Calculated properties

Crystal, Symmetry, Case, Functional, Remark, Volume [Å³/atom], expt.
GaAlAsSb, P2/m, -, DFT (PBEsol), -, 26.4, -
Cu2ZnGeSTe3, No. 38, -, SOGGA11, doubtful: it relaxed to a cell whose proportions differ from the given one's by over 8%, 24.7, -
Li2NiBr5, No. 8, -1.6% (010) biaxial strain, PET-OMat-S (machine-learned potential), -, 26.2, -
Hf2FePtSb2, I-42d, +1.2% biaxial strain in the (001) plane, MACE-MPA-0 (machine-learned potential), -, 20.3, -
8H-SiC, -, -0.8% (11-20) biaxial strain, HSE06 hybrid DFT, -, 10.1, "unstrained SiC (8-layer polytype, P63mc): volume = 10.34 Å³/atom (diffraction)"
RbTlSc2S4, No. 187, -, r2SCAN meta-GGA, -, 23.8, -
In4AlN4As, No. 160, -, SG4, -, 16.4, -
Fe2InSi, No. 123, -, MACE-MPA-0 (machine-learned potential), -, 13.6, -
InAl4P4Sb, No. 44, -, GFN1-xTB (tight binding), -, 23.2, -
GeSeTe, Immm, at 4.5 GPa, r2SCAN+D3(BJ)-ATM, -, 26.9, -
WTiS2Se2, P-6m2, +2.4% biaxial strain in the (0001) plane, DFT-LDA, -, 19.1, -
TaCoRuAl5, No. 25, -, DFT (PBEsol), -, 14.1, -
GeH2Br2, C2/m, -, r2SCAN+rVV10, -, 23.7, -
Sr2MgNbO6, No. 12, -1.5% (001) biaxial strain, DFT (PBEsol), -, 12.4, -
Sb2AsTe, No. 12, -, r2SCAN meta-GGA, -, 27.9, -
inverse spinel Mg2TiO4, No. 74, +3% (001) biaxial strain, rigid-ion Morse (force field), -, 11.2, -
LaCoGe6, P4/mmm, -, r2SCAN meta-GGA, -, 19.3, -
LaPdSn2, P4/nmm, -, DFT (PBEsol), -, 24.7, -
BaCoZnAl, No. 160, +3% (11-20) biaxial strain, r2SCAN meta-GGA, -, 23.8, -
Ba2SrCl6, No. 189, -, DFT (PBEsol), -, 26.7, -
Sc2PSe, No. 59, +0.75% (001) biaxial strain, HSE06 hybrid DFT, -, 19.6, -
Pd5AuBi4, No. 71, -, r2SCAN meta-GGA, -, 21.3, -
cubic CsPbBr3, Pm-3m, -, r2SCAN meta-GGA, -, 41.8, volume = 40.45 Å³/atom (diffraction)
InGeS3, No. 12, -, rev-vdW-DF2, -, 22.8, -